DFT results

With HSE06, we obtain for Rb2NaP [P63/mmc] ((0001) biaxial strain, ε = +1.5%) a lattice constant a of 5.374 Å, a lattice constant c of 11.09 Å, a density of 2.692 g/cm³, a mean distance to the nearest neighbour of 3.343 Å, a shortest distance from Rb to its first shell of neighbours of 3.583 Å and a longest distance from Rb to its first shell of neighbours of 3.754 Å.
Calculations on NaYAs2O7 [C2] (uniaxial strain ∥ [100]: -2%) with r²SCAN yield a lattice constant a of 6.980 Å, a lattice constant b of 9.204 Å, a lattice constant c of 5.001 Å, a density of 3.954 g/cm³, a mean distance to the nearest neighbour of 1.784 Å and a mean transverse strain of 0.531 %.
With r²SCAN, we obtain for CdIn2S4 [I-42m] a lattice constant a of 5.587 Å, a lattice constant c of 11.65 Å, a density of 4.295 g/cm³, a mean distance to the nearest neighbour of 2.492 Å, a shortest distance from In to its first shell of neighbours of 2.483 Å and a longest distance from In to its first shell of neighbours of 2.483 Å. Experimentally, CdIn2S4 (spinel, Fd-3m) has a density of 4.93 g/cm³.
Calculations on Al4GeHfO10 [Amm2] (P = 10 GPa) with HSE06 yield a lattice constant a of 9.683 Å, a lattice constant b of 3.547 Å, a lattice constant c of 9.277 Å, a density of 5.410 g/cm³, a mean distance to the nearest neighbour of 1.825 Å and a shortest distance from Al to its first shell of neighbours of 1.771 Å.
With HSE06, we obtain for InTaO4 [Cmmm] (+4.5% biaxial strain in the (001) plane) a lattice constant a of 7.051 Å, a lattice constant b of 7.313 Å, a lattice constant c of 3.072 Å, a density of 7.544 g/cm³, a mean distance to the nearest neighbour of 2.034 Å and a shortest distance from In to its first shell of neighbours of 2.149 Å.
With r²SCAN, we obtain for Zr3In [P63/mmc] a lattice constant a of 6.315 Å, a lattice constant c of 5.201 Å, a density of 7.182 g/cm³ and a mean distance to the nearest neighbour of 3.126 Å.
With r2SCAN+D3(BJ), we obtain for Hf3S3Se2Te [Cm] a lattice constant a of 14.24 Å, a lattice constant b of 3.727 Å, a lattice constant c of 8.852 Å, a density of 6.760 g/cm³, a mean distance to the nearest neighbour of 2.595 Å and a β of the conventional cell of 106.4 °.
With r²SCAN, we obtain for Mg2ZnN2 [I4/mmm] (P = 4 GPa) a lattice constant a of 3.083 Å, a lattice constant c of 12.08 Å, a density of 4.109 g/cm³, a mean distance to the nearest neighbour of 1.949 Å, a shortest distance from Zn to its first shell of neighbours of 1.824 Å and a longest distance from Zn to its first shell of neighbours of 1.824 Å.
With r²SCAN, we obtain for enargite Cu3AsS4 a lattice constant a of 7.374 Å, a lattice constant b of 6.406 Å, a lattice constant c of 6.127 Å, a density of 4.519 g/cm³, a mean distance to the nearest neighbour of 2.256 Å and a shortest distance from S to its first shell of neighbours of 2.237 Å. In experiments on Cu3AsS4 (Pmn21), a = 7.399, b = 6.428, c = 6.145 Å (single crystal, 293 K, single-crystal XRD, on the paper's own axes) and the density is 4.4 g/cm³ (enargite, specific gravity).
Calculations on RbK2ReO4 [I-4] (at 10 GPa) with r²SCAN yield a lattice constant a of 6.136 Å, a lattice constant c of 6.724 Å, a density of 5.429 g/cm³, a mean distance to the nearest neighbour of 2.109 Å, a shortest distance from K to its first shell of neighbours of 2.559 Å and a longest distance from K to its first shell of neighbours of 2.576 Å.
Calculations on Cs4Na4PoTe3 [I4mm] with r²SCAN yield a lattice constant a of 7.578 Å, a lattice constant c of 17.27 Å, a density of 4.069 g/cm³ and a mean distance to the nearest neighbour of 3.432 Å.
With PBEsol, we obtain for WIr2In [P4/mmm] a lattice constant a of 2.854 Å, a lattice constant c of 7.669 Å, a density of 18.15 g/cm³ and a mean distance to the nearest neighbour of 2.740 Å.
Calculations on GeSiC [P3m1] (P = 1.5 GPa) with r²SCAN yield a lattice constant a of 3.324 Å, a lattice constant c of 8.670 Å, a density of 4.513 g/cm³, a mean distance to the nearest neighbour of 1.958 Å, a shortest distance from Si to its first shell of neighbours of 1.893 Å and a longest distance from Si to its first shell of neighbours of 1.998 Å.
Calculations on La2ZnGe [Fm-3m] with r²SCAN yield a lattice constant a of 7.490 Å, a density of 6.574 g/cm³ and a mean distance to the nearest neighbour of 3.243 Å.
Calculations on ordered Pb2CdSe2.5Te0.5 [P-3m1] ((0001) biaxial strain, ε = +1.5%) with HSE06 yield a lattice constant a of 4.359 Å, a lattice constant c of 20.71 Å, a density of 7.681 g/cm³, a mean distance to the nearest neighbour of 3.028 Å, a shortest distance from Te to its first shell of neighbours of 3.050 Å and a longest distance from Te to its first shell of neighbours of 3.050 Å.
With PBEsol, we obtain for Ga3N2As [I-4m2] a lattice constant a of 3.464 Å, a lattice constant c of 14.54 Å, a density of 5.943 g/cm³ and a mean distance to the nearest neighbour of 2.066 Å.
With r2SCAN+D3(BJ), we obtain for Sb2S3 [P21/c] ((010) biaxial strain, ε = +1.6%) a lattice constant a of 4.320 Å, a lattice constant b of 9.737 Å, a lattice constant c of 13.37 Å, a density of 4.228 g/cm³, a mean distance to the nearest neighbour of 2.468 Å and a shortest distance from Sb to its first shell of neighbours of 2.438 Å. Measurements on unstrained Sb2S3 (stibnite, Pnma) find a density of 4.63 g/cm³ (specific gravity of mineral).
With r²SCAN, we obtain for Hf2ZrTi3N6 [C2/m] (+0.8% uniaxial strain along [100]) a lattice constant a of 5.455 Å, a lattice constant b of 9.358 Å, a lattice constant c of 5.352 Å, a density of 8.732 g/cm³, a mean distance to the nearest neighbour of 2.173 Å and a shortest distance from Hf to its first shell of neighbours of 2.224 Å.
Calculations on MgLaPd2Ge2 [P-3m1] with r²SCAN yield a lattice constant a of 4.351 Å, a lattice constant c of 7.126 Å, a density of 7.408 g/cm³ and a mean distance to the nearest neighbour of 2.695 Å.
With r²SCAN, we obtain for Lu3GaO6 [Cmc21] (P = 12 GPa) a lattice constant a of 8.478 Å, a lattice constant b of 10.59 Å, a lattice constant c of 5.225 Å, a density of 9.782 g/cm³, a mean distance to the nearest neighbour of 1.976 Å and a mean distance from the Lu site to its 7 nearest neighbours of 2.251 Å.
With r²SCAN, we obtain for NbRuGe [P-6m2] a lattice constant a of 4.270 Å, a lattice constant c of 2.916 Å, a density of 9.615 g/cm³ and a mean distance to the nearest neighbour of 2.598 Å.
With r²SCAN, we obtain for In4SnO8 [C2/m] (uniaxial strain ∥ [001]: -2.4%) (remark: doubtful: two programs disagree under PBEsol) a lattice constant a of 13.36 Å.
With r²SCAN, we obtain for ZnAlAsS [R3m] a lattice constant a of 3.930 Å, a lattice constant c of 19.07 Å, a density of 3.893 g/cm³ and a mean distance to the nearest neighbour of 2.358 Å.
With r²SCAN, we obtain for ordered Si0.5Ge0.125Sn0.375 [P-43m] a lattice constant a of 5.901 Å, a density of 4.372 g/cm³ and a mean distance to the nearest neighbour of 2.506 Å.